In experiments on Zr3N4 (I-43d), the volume is 10.94 Å³/atom (diffraction).
Task: estimate the GGA-PBE result for cubic zirconium nitride (Zr3N4) (Fd-3m).
Answer: mean atomic volume 13.7 A^3/atom

Q: What does GGA-PBE give for Y4Pd4InBi (P4/m)?
A: The mean atomic volume is 22.8 A^3/atom.

Q: What does LDA+SOC give for zinc-blende TiC (F-43m)?
A: The computed bandgap energy is 0.28 eV.

Measurements on FRb (Fm-3m) find a static permittivity of 6.48 (290 K).
Q: What does RPBE give for rock-salt FRb (Fm-3m)?
A: The low-frequency dielectric constant is 9.3.